DFT results

crystal & space group & system & theory & remark & result & experiment \\
\hline
monoclinic CaIn2SiGe & C2/m, No. 12 & - & BEEF-vdW & - & density of states within about 0.4 eV of the Fermi energy 0.177 states/eV per atom & - \\
tetragonal OsPt4 & I4/m, No. 87 & - & DFT-HSE06 & - & mean atomic volume 14.8 Å³/atom & - \\
orthorhombic NbGa & Cmcm, No. 63 & -1.5% (010) biaxial strain & SevenNet-0 (machine-learned potential) & - & mean atomic volume 16.5 Å³/atom & - \\
Ti2VWN2 & P4mm & - & PBEsol+DMFT & - & maximum dynamically screened moment of a d shell in the paramagnetic state 0.533 μ_B; maximum instantaneous local moment of a d shell 1.890 μ_B; quasiparticle mass enhancement 1.393 & - \\
rhombohedral Na4ZnAs2 & R-3m, No. 166 & -2.4% (0001) biaxial strain & MS2 & - & calculated minimum direct band gap 1.035 eV & - \\
cubic ScRhNiZn & F-43m, No. 216 & - & PBEsol+DMFT & - & maximum dynamically screened moment of a d shell in the paramagnetic state 0.067 μ_B; maximum instantaneous local moment of a d shell 1.107 μ_B; quasiparticle mass enhancement 1.165 & - \\
orthorhombic Pt5Al & Cmmm, No. 65 & - & DFT-r2SCAN & - & mean atomic volume 14.9 Å³/atom & - \\
trigonal MoSeTe & P-3m1, No. 164 & - & DFT (LDA) & - & mean atomic volume 21.5 Å³/atom & - \\
rhombohedral K2Na2HgAs2 & R-3m, No. 166 & - & PBEsol+SOC & - & mean atomic volume 32.7 Å³/atom & - \\
tetragonal Ni2CuGa & P4/mmm, No. 123 & - & optB88-vdW & - & density of states within about 0.2 eV of the Fermi energy 0.318 states/eV per atom & - \\
tetragonal ScAl5N6 & P-4m2, No. 115 & - & PET-OMat-S (machine-learned potential) & - & second-order elastic constant C44 109.5 GPa; Voigt-Reuss-Hill Poisson ratio ν_VRH 0.273; vL (polycrystal) 9.712 km/s; shear sound speed (polycrystalline) 5.427 km/s; Debye temperature from elastic wave velocities 802.1 K & - \\
corundum vanadium sesquioxide & R-3c, No. 167 & -3% (10-10) biaxial strain & DFT-HSE06 & doubtful & mean atomic volume 9.8 Å³/atom & unstrained V2O3 (R-3c): volume 9.86 Å³/atom (diffraction) \\